Calculated properties

Calculations on Nb3Mo (Immm) with r²SCAN yield a volume per atom of 17.3 Å³ per atom.
With vdW-DF, we obtain for RbKNa<sub>2</sub>S<sub>2</sub> (rubidium potassium sodium sulfide) (P4mm, no. 99) an excess enthalpy over a mechanical mixture of P4/nmm KNaS and P4/nmm RbNaS of 3.864 meV per atom.
With GGA-PBEsol, we obtain for Mo<sub>2</sub>NbSi<sub>2</sub> (molybdenum niobium silicide) (P4/mbm, no. 127) a volume per atom of 14.6 Å³ per atom.
With HSE06, we obtain for Al<sub>2</sub>S<sub>2</sub>Se (Imm2, no. 44) a computed E<sub>gap</sub> of 2.18 eV.
With r2SCAN+SOC, we obtain for HgMoO<sub>4</sub> (mercury molybdenum oxide) (C2/c, no. 15) (biaxial ε<sub>∥</sub> = -1.2%, (100) plane) a computed E<sub>gap</sub> of 2.52 eV.
Calculations on RuAlCl<sub>6</sub> (ruthenium aluminum chloride) (R-3m, no. 166) with r²SCAN (remark: not the ground state) yield a maximum local spin moment of 0.756 Bohr magnetons.
Calculations on Ba<sub>2</sub>CaB<sub>2</sub>Te<sub>2</sub>Se<sub>4</sub> (P-1, no. 2) with GGA-PBEsol yield a volume per atom of 28.6 Å³ per atom.
Calculations on Ga<sub>3</sub>AlN<sub>4</sub> (gallium aluminum nitride) (Amm2, no. 38) with r²SCAN yield a unit-cell edge length a of 3.163 angstrom, a b lattice parameter of 6.326 angstrom, a lattice parameter c of 8.935 angstrom, a crystal density of 5.427 g/cm^3, an average nearest-neighbor distance ⟨d<sub>NN</sub>⟩ of 1.918 angstrom and a shortest Al–neighbor distance in the first coordination shell of 1.894 angstrom.
Calculations on In<sub>2</sub>Ga<sub>2</sub>PSbAs<sub>2</sub> (Pm, no. 6) with HSE06 yield a m<sub>e</sub>* of 0.04 m_e.
Calculations on ZrNbSe<sub>2</sub>Te<sub>2</sub> (P2/m, no. 10) with PET-OMat-S (machine-learned potential) (remark: doubtful: it includes the strain energy of another functional's geometry) yield an enthalpy of formation of -0.86 eV atom⁻¹.
With SevenNet-l3i5 (machine-learned potential), we obtain for Heusler MnCo<sub>2</sub>Sb a volume per atom of 13.7 Å³ per atom.
With WC, we obtain for AgNiP (F-43m) a lowest zone-center optical phonon frequency (negative if imaginary) of 168.4 cm⁻¹.
Calculations on Fe<sub>2</sub>BiSbO<sub>8</sub> (Immm, no. 71) (+0.8% [100] uniaxial strain) with HSE06 yield a mean strain normal to the load axis of -0.305 %.
With HSE06, we obtain for Ta<sub>3</sub>WSi<sub>2</sub> (tantalum tungsten silicide) (Fmm2, no. 42) a computed E<sub>gap</sub> of 0.00 eV.
With WC, we obtain for intermetallic TaNbW<sub>6</sub> (P4/mmm, no. 123) a computed E<sub>gap</sub> of 0.00 eV.
Calculations on AlB<sub>2</sub>P<sub>2</sub>As (I-4m2, no. 119) (biaxial ε<sub>∥</sub> = +1%, (001) plane) with GGA-PBEsol yield a volume per atom of 15.2 Å³ per atom.
Calculations on VB3 (C2/m) with PET-OMat-S (machine-learned potential) yield a lowest zone-center optical phonon frequency (negative if imaginary) of 316.0 cm⁻¹.
With GGA-PBEsol, we obtain for rhombohedral KNbO<sub>3</sub> (R3m, no. 160) (-0.75% [1-100] uniaxial strain) a volume per atom of 12.8 Å³ per atom. Measurements on unstrained KNbO3 (P4mm) find a volume of 12.98 Å³/atom (diffraction).
With rev-vdW-DF2, we obtain for SrV2O6 (C2/m) a volume per atom of 13.2 Å³ per atom. When SrV2O6 (Pnma) is measured, the volume is 12.49 Å³/atom (diffraction).
With r²SCAN, we obtain for Ga<sub>3</sub>AlB<sub>3</sub>N<sub>7</sub> (R3m, no. 160) (at 8 GPa) a ΔV/V of -3.102 %.
With revTPSS, we obtain for Cu<sub>3</sub>VS<sub>4</sub> (copper vanadium sulfide) (P-43m, no. 215) a DOS within ~0.2 eV of E<sub>F</sub> of 0.199 states/eV per atom.
With HSE06, we obtain for intermetallic MgVRh<sub>2</sub> (P4/mmm, no. 123) a DOS within ~0.2 eV of E<sub>F</sub> of 0.526 states/eV per atom and an average v<sub>F</sub> of 4.306 10⁵ m/s.
With rVV10, we obtain for SnGeO<sub>2</sub> (Pc, no. 7) a computed E<sub>gap</sub> of 1.76 eV.
With HSE06, we obtain for Ca<sub>6</sub>ZrSe<sub>8</sub> (calcium zirconium selenide) (Fm-3m, no. 225) a computed E<sub>gap</sub> of 2.54 eV.